Calculated properties

At the revPBE+D3 level, a nanosheet of Bi2 Se1 Te2 (No. 166) (2 layers) shows an EA of 4.51 eV.
At the PBEsol level, Al3 Ga1 In2 N6 (No. 8) shows a lattice parameter a of 12.03 angstrom, a b of 3.245 angstrom and a unit-cell parameter c of 7.710 angstrom.
According to PBEsol, the (100) surface of LaCu2Ge2 (I4/mmm) (6.3 Å film) has a mean NN distance of 2.555 angstrom, a film thickness (nucleus to nucleus) of 4.492 angstrom and a minimum interatomic distance of 2.391 angstrom.
At the r2SCAN level, As1 C4 Nb2 P1 Ta4 (No. 8) shows a P–neighbour distance averaged over the 5 closest atoms of 2.544 angstrom and an As–neighbour distance averaged over the 5 closest atoms of 2.642 angstrom.
According to LDA, a sheet of Sn2S3Se (Cm) (1 layer) (remark: doubtful) has an ionization potential (IP) of 6.65 eV.
According to LDA, fluorine incorporated on the oxygen sublattice in cuprite-structure argentous oxide (1 in 8) has a lattice parameter a of 4.684 angstrom, a doped-site bond distance d_avg, averaged over the 4 nearest neighbours of 2.157 angstrom and a per-atom volume change ΔV/V0 of 2.924 %.
According to PBEsol, Au2 In3 Sn1(11-20) surface (No. 160) (9.3 Å film) has a surface energy per unit area of 0.65 J/m².
According to HSE06@PBE, Cd1 Hg1 S4 Zn2(11-20) surface (No. 156) (6.0 Å film) has a calculated band gap of 2.86 eV.
According to optB88-vdW, a sheet of 3R-MoS2 (R3m) (3 layers) has a cleavage energy Ecl of 0.47 J/m².
According to r2SCAN, Ca1 Ga1 Pt1 (No. 62) has an atomic volume of 19.8 Å³ per atom. When it is measured, the volume is 20.14 Å³/atom (diffraction).
According to PBE, a nanosheet of ordered SnS0.5Se0.5 (No. 26) (4 layers) (remark: doubtful) has an EA of 3.93 eV.
At the revTPSS level, Hf substituting for Zr in ZrTiSi4 (F222) (25% Hf) shows an electronic density of states near the Fermi level (within about 0.4 eV) of 0.347 states/eV per atom.
According to LDA, a neutral Ba vacancy (10-fold site) in Ba3GeO5 (I4/mcm) (36-atom cell) has a calculated max. energy gap near EF of 3.850 eV and a calculated E_gap (HOMO-LUMO) of 0.000 eV.
According to MACE-MPA-0 (machine-learned potential), a sheet of MnPSe3 (C2/m) (1 layer) (remark: doubtful: it includes the strain energy of another functional's geometry) has a formation energy per atom of -0.27 eV per atom.
According to HSE06, Ba1 Mn1 O6 Sn1 Sr1 (No. 156) (remark: doubtful: it includes the strain energy of another functional's geometry) has an enthalpy of mixing ΔH_mix from the P-3m1 end members Ba2MnSnO6 and Sr2MnSnO6 of 5.816 meV per atom.
At the PBEsol level, Mo2 W1(100) surface (No. 69) (6.3 Å film) shows an electronic density of states near the Fermi level (within about 0.2 eV) of 1.248 states/eV per atom.
At the PBEsol level, 3C-germanium carbide shows a bulk elastic modulus of 185 GPa.
According to PBEsol, the (11-20) surface of In2PSb (R3m) (6.6 Å film) has a mean NN distance of 2.609 angstrom, a film thickness (nucleus to nucleus) of 5.206 angstrom and a minimum interatomic distance of 2.515 angstrom.
At the PBEsol level, A15 Nb3Bi shows an electronic density of states near the Fermi level (within about 0.4 eV) of 0.683 states/eV per atom, an isotropic shear modulus μ (Hill approximation) of 72.77 GPa, an aggregate Young's modulus Y (VRH) of 191.6 GPa, a C11 of 306.9 GPa, a C12 of 107.5 GPa and a C44 of 58.83 GPa.
At the PET-OMat-S (machine-learned potential) level, Al1 Ru1 W1 (No. 156) shows an atomic volume of 15.1 Å³ per atom.
According to PBEsol, alpha-gallia (No. 167) has a calculated max. energy gap near EF of 2.751 eV and a calculated E_gap (HOMO-LUMO) of 2.751 eV. As measured, it has a band gap of 5.1 eV (α, corundum).
According to PBE, ordered NiGe0.5Si0.5(100) surface (No. 31) (10.2 Å film) has a mean NN distance of 2.300 angstrom, a film thickness (nucleus to nucleus) of 8.620 angstrom and a minimum interatomic distance of 2.239 angstrom.
At the PBEsol level, Mg4SnGeSi2N8 (P1) shows a lattice parameter a of 5.161 angstrom, a b of 5.494 angstrom and a unit-cell parameter c of 6.607 angstrom.
At the MACE-MPA-0 (machine-learned potential) level, Al5 N6 Y1 (No. 12) shows an isotropic shear modulus μ (Hill approximation) of 138.5 GPa, an aggregate Young's modulus Y (VRH) of 343.8 GPa, a Poisson's ratio (Voigt–Reuss–Hill average) of 0.241, a speed of sound (longitudinal, polycrystalline) of 9.557 km s⁻¹, a transverse sound velocity vt of the polycrystalline aggregate of 5.582 km s⁻¹ and a Debye temperature ΘD from the average sound velocity of 867.7 K.
At the PBEsol level, wolframite-type scandium orthoniobate(001) surface (No. 13) (10.1 Å film) shows an EA of 3.72 eV.
At the PBE level, neutral iron on the chromium site in Cr1 Fe1 O3 (No. 148) (40-atom cell) (remark: doubtful: the cell isn't fully relaxed) shows a calculated E_gap (HOMO-LUMO) of 0.114 eV.
According to PW91, Al6 As3 P2 Sb1(010) surface (No. 8) (6.1 Å film) has an EA of 4.36 eV.
At the MACE-MPA-0 (machine-learned potential) level, ordered Sn0.5Ge0.5O2(110) surface (No. 109) (9.4 Å film) shows a surface energy per unit area of 0.91 J/m².
According to r2SCAN, a neutral As vacancy (next to 4 In) in In2AlAs3 (I-4m2) (30-atom cell, from the pure elements) (remark: doubtful) has a ΔEf of 2.67 eV.
According to WC, the (11-20) surface of Al2PSb (P3m1) (4.1 Å film) (remark: doubtful: it includes the strain energy of another functional's geometry) has a surface energy per unit area of 0.57 J/m².
At the PBEsol level, r-TiAl2(001) surface (18.1 Å film) shows a mean NN distance of 2.713 angstrom, a film thickness (nucleus to nucleus) of 16.28 angstrom and a minimum interatomic distance of 2.671 angstrom.
At the PBEsol level, the (100) surface of TiGeSi (C2/c) (4.2 Å film) shows a work function of 4.38 eV.